Calculated properties

With the RPA on formation and cohesion (on PBEsol's orbitals), we obtain for Nb2P5 (C2/m) a formation energy by the RPA of -0.65 eV per atom. Calculations on BaCaHf2O6 (I-42m, #121) with DFT-r2SCAN yield a theoretical band gap of 4.7 eV. Calculations on Rb2NiMnCl6 (P4/mmm) with r2SCAN+U+rVV10 fit to orders, mean field yield a mean-field Néel temperature by the fit to orders of 370 K. Calculations on Fe4O(BO3)3 (P3, #143) with r2SCAN+U yield a formation energy of -2.1 eV/atom. With DFT-HSE06, we obtain for Cs2K2AuBi (P-6m2, #187) a theoretical band gap of 1.1 eV. Calculations on YCoGa2 (Cmcm) with DFT-PBE yield a volume of 17 Å³/atom. With optB86b-vdW, we obtain for KSrSb (P4/nmm, #129) a formation energy of -0.8 eV/atom. Calculations on Na2BaAs2 (I4/mmm, #139) with HSEsol yield a magnetic moment of 0.0 μB/atom. With r2SCAN+U, we obtain for CdNi2TeO6 (R3) a volume of 11 Å³/atom. With DFT-r2SCAN, we obtain for NaAgAs2S4 (P1, #1) a theoretical least direct gap of 0.99 eV. Calculations on CrCl2 (Pnnm, #58) with r2SCAN+U yield a volume of 23 Å³/atom. In experiments on it, the volume is 22.88 Å³/atom (diffraction). Calculations on EuSi3 (I-4m2) with DFT-r2SCAN yield a largest atomic moment of 6.74 μB, a magnetisation of 0.00 T, a size of the spin polarisation at Fermi level of 0.0 % and a lead of parallel spins over the best other order of -1 meV per magnetic atom. With optB86b-vdW, we obtain for Pt2Te3 (P21/m) a volume of 25 Å³/atom. As measured, Pt2Te3 (R-3m) has a volume of 23.54 Å³/atom (diffraction). With r2SCAN+rVV10, we obtain for Sr2MgP2 (Cmc21, #36) a formation energy of -1.2 eV/atom. Calculations on KIOF4 (Cm, #8) with DFT-r2SCAN yield a density of 3.51 g/cm³, an energy above competing phases of 23 meV/atom and a cohesive energy of 3.06 eV/atom. Calculations on TlLaSe4 (P4/nbm, #125) with r2SCAN+rVV10 yield a formation energy of -1.1 eV/atom. With DFT-HSE06, we obtain for Sr2GaNbO6 (I4/m, #87) a theoretical band gap of 5.0 eV. In the lab, Sr2GaNbO6 (I4/m) shows a band gap of 3.8 eV (powder, diffuse reflectance). With DFT-r2SCAN, we obtain for GdMg7Rh2 (P2/m, #10) a magnetic moment of 0.0 μB/atom. Calculations on Cu2FeI4 (I-42m, #121) with r2SCAN+U yield a magnetic moment of 0.0 μB/atom. With DFT-HSE06, we obtain for K4MgZnSi2 (C2/m, #12) a theoretical least direct gap of 1.11 eV. Calculations on Ba2YNiO6 (Fm-3m, #225) with r2SCAN+U yield a formation energy of -2.4 eV/atom. With HSE06 with spin-orbit coupling, we obtain for HfNH (F-43m, #216) a theoretical band gap of 3.0 eV. With optB86b-vdW, we obtain for (PI4)(PO2I2) (P1) a formation energy of -0.5 eV/atom. Calculations on BaMgSbF (P4/nmm, #129) with DFT-HSE06 yield a volume of 26 Å³/atom.